Calculated properties

[GGA-PBEsol] orthorhombic trititanium aluminide (Ti3Al) (space group No. 59): compression modulus = 122 GPa [observed: Ti3Al (P63/mmc): bulk modulus = 113 GPa]
[GGA-PBEsol] tetragonal Ti2WSi2 (space group No. 127): compression modulus = 193 GPa